Simulation summary

formula  space group  case  method  volume per atom [A^3/atom]  measured
cubic RuSi₂ (ruthenium silicide)  Fm3̄m  -  LAK  15.2  -
orthorhombic PdNiSi₂ (palladium nickel silicide)  Pmn2₁  -  optB88-vdW  14.0  -
Ti4W3IrSi8  Pm  -  GGA-PBEsol  14.1  -
trigonal SnGe₂Se₂Te  P3m1  +0.75% axial strain in the [112̄0] direction  GGA-PBE  26.6  -
AgAl  P-6m2  +2.4% biaxial strain in the (0001) plane  GGA-PBEsol  16.7  unstrained AgAl (R-3m): volume = 17.18 Å³/atom (diffraction)
orthorhombic Sc₂InAl₂N₅ (scandium indium aluminum nitride)  Immm  -  GGA-PBEsol  10.5  -
HfNb3Se8  Cmmm  -  MACE-MPA-0 (machine-learned potential)  24.5  -
BaMn2Bi2  I4/mmm  -  GGA-PBEsol  27.3  -
tetragonal BaSrTi₂O₆ (barium strontium titanium oxide)  P4mm  -  r²SCAN  12.5  -
tetragonal PbCaSn₂O₆ (lead calcium tin oxide)  P4/mmm  -  GGA-PBEsol  13.2  -
tetragonal intermetallic MnCo₄Ni₃  P4̄m2  -0.8% biaxial strain parallel to (100)  PET-OMat-S (machine-learned potential)  11.0  -
Ge3Si  Pmn21  -0.75% uniaxial strain along [001]  MACE-MPA-0 (machine-learned potential)  22.6  -
hexagonal intermetallic Ni₃Fe  P6̄m2  -  EAM (force field)  11.1  Ni3Fe (Pm-3m): volume = 11.14 Å³/atom (diffraction)
monoclinic In₂GaAs₃ (indium gallium arsenide)  Cc  -  PBEsol+D3(BJ)  25.8  -
BaAl2TiO6  I-42m  -  MACE-MPA-0+D3(BJ) (machine-learned potential)  10.8  -
tetragonal Pb₂HfRuO₆ (lead hafnium ruthenium oxide)  P4/mmm  -  r²SCAN  13.3  -
orthorhombic Sr₂ZrSnO₆ (strontium zirconium tin oxide)  Amm2  under 2 GPa  RPBE  14.4  -
rhombohedral In₂Al₃P₂As₃  R3m  -  GGA-PBEsol  23.9  -
hcp Au  P63/mmc  -  EAM (force field)  17.0  volume = 17.77 Å³/atom (diffraction)
rhombohedral TiHf₃C₃N  R3m  -1% biaxial strain parallel to (0001)  SevenNet-0 (machine-learned potential)  11.6  -
WIrO6  P4/mmm  +2.4% uniaxial strain along [001]  PET-OMat-S (machine-learned potential)  14.3  -
zinc-blende CdSe  F-43m  -  PBE+D3(BJ)  28.8  CdSe (P63mc): volume = 28.05 Å³/atom (diffraction)
monoclinic ordered Sc₀.₆Al₀.₄N  C2/m  -4.5% biaxial strain parallel to (100)  PET-MAD-S 1.6 (machine-learned potential)  9.4  -
monoclinic PdNi₇Si₈ (palladium nickel silicide)  Cm  -2% biaxial strain parallel to (001)  MACE-MPA-0 (machine-learned potential)  12.2  -